Computed values

Al2 As1 Ga1 Sb2 (space group P3m1), -0.75% biaxial strain in the (0001) plane
functional: LDA
calculated smallest direct gap: 0.334 eV

Au1 Ni2 Sn1 (space group P4/mmm)
functional: LDA
volume: 13.9 Å³/atom

B2 Si1 V5 (space group I4/mcm), -1.2% uniaxial strain along [100]
functional: r²SCAN
density of states within about 0.4 eV of the Fermi level: 0.425 states/eV per atom
energy relative to the unstrained cell: 2.391 meV/atom
uniaxial stress, positive in tension: -5.764 GPa

Nb2WMo2 (space group C2/m), -1.2% uniaxial strain along [010]
functional: GGA-PBEsol
lattice constant a: 13.19 Å
lattice constant b: 4.435 Å
lattice constant c: 2.782 Å
density: 11.58 g/cm³
mean distance to the nearest neighbour: 2.716 Å
shortest distance from Mo to its first shell of neighbours: 2.700 Å

antifluorite Li2Te (space group Fm-3m), at 2 GPa
functional: r²SCAN
calculated band gap: 2.86 eV

B2 N1 P1 (space group R3m)
functional: PET-OMat-S (machine-learned potential)
shear modulus (Hill average): 187.6 GPa
Young's modulus (Hill average): 436.5 GPa
elastic constant C11: 430.5 GPa
elastic constant C12: 82.04 GPa
elastic constant C13: 86.60 GPa
elastic constant C33: 593.4 GPa

AgAsS (space group Pnma)
functional: GGA-PBE
volume: 24.2 Å³/atom

Ga3 N1 Sb2 (space group P3m1)
functional: GGA-PBE
volume: 23.8 Å³/atom

platinum (space group Fm-3m)
functional: GFN1-xTB (tight binding)
elastic constant C11: 198.2 GPa
elastic constant C12: 189.6 GPa
elastic constant C44: -20.44 GPa
experimental value: C11 347 GPa (fcc), C12 251 GPa (fcc), C44 77 GPa (fcc)

CuAu-ordered Al0.5In0.5As, -1.2% biaxial strain in the (001) plane
functional: MACE-MPA-0 (machine-learned potential)
energy relative to the unstrained cell: 1.630 meV/atom
mean in-plane stress, positive in tension: -0.828 GPa

ordered Si0.5Ge0.5 (space group P6_3/mmc)
functional: optB88-vdW
formation energy: 0.46 eV/atom

Al2 Cu1 Ti3 (space group P2/m), +6.75% shear strain between [001] and [010]
functional: PET-OMat-S (machine-learned potential)
energy relative to the unstrained cell: 12.10 meV/atom
shear stress: 3.746 GPa

Bi1 Ge2 Na1 P4 (space group I-4)
functional: PET-OMat-S (machine-learned potential)
formation energy: 0.02 eV/atom

CuPdNiGa (space group F-43m), at 5 GPa
functional: GGA-PBE
density of states within about 0.2 eV of the Fermi level: 0.530 states/eV per atom
mean Fermi velocity: 5.618 10⁵ m/s

HfZrGe2O8 (space group I-4), +0.8% biaxial strain in the (001) plane
functional: revTPSS
remark: doubtful
hole mass (harmonic mean over directions): 3.284 m_e

Al1 In1 Mn1 Ni1 (space group P4/mmm), +3% biaxial strain in the (001) plane
functional: MACE-MPA-0 (machine-learned potential)
volume: 14.9 Å³/atom

6H-SiC (space group P63mc)
functional: PET-MAD-S 1.6 (machine-learned potential)
remark: doubtful: it includes the strain energy of another functional's geometry
energy relative to the P63/mmc structure: -544.4 meV/atom

Ga4SeS3, sheet, -1.6% uniaxial strain in its plane, at right angles to a shortest lattice vector
functional: GGA-PBEsol
calculated band gap: 2.43 eV

1T-nickel ditelluride
functional: GGA-PBE
density of states within about 0.2 eV of the Fermi level: 0.527 states/eV per atom
mean Fermi velocity: 6.059 10⁵ m/s

cesium hexachlorogermanate (space group Fm-3m), -2.25% biaxial strain in the (001) plane
functional: GGA-PBEsol
density: 3.530 g/cm³
mean distance to the nearest neighbour: 2.583 Å
shortest distance from Cs to its first shell of neighbours: 3.539 Å
longest distance from Cs to its first shell of neighbours: 3.612 Å
strain normal to the (001) plane: 2.108 %
experimental value: unstrained Cs2GeCl6 ((NH4)2PtCl6 type, Fm-3m): density 3.45 g/cm³ (single crystal)

NaAlSi (space group P4/nmm), +2.25% biaxial strain in the (001) plane
functional: GGA-PBEsol
lattice constant a: 4.194 Å
lattice constant c: 7.198 Å
density: 2.047 g/cm³
mean distance to the nearest neighbour: 2.748 Å
shortest distance from Na to its first shell of neighbours: 3.089 Å
longest distance from Na to its first shell of neighbours: 3.564 Å
experimental value: unstrained NaAlSi (P4/nmm): a = 4.119, c = 7.362 Å (polycrystal)

H2CdO2 (space group Cm)
functional: HSE06@PBE
calculated band gap: 3.25 eV
experimental value: H2CdO2 (P-3m1): band gap 4.45 eV (nanostructure, 40 nm, optical absorption)

Al1 O4 Sc1 Zn1 (space group R3m), +2% biaxial strain in the (0001) plane
functional: rigid-ion Morse (force field)
remark: without LO-TO splitting
highest zone-center phonon: 774 cm-1

Cs3 O8 Ta1 (space group I-42m)
functional: HSE06@PBE
calculated band gap: 5.41 eV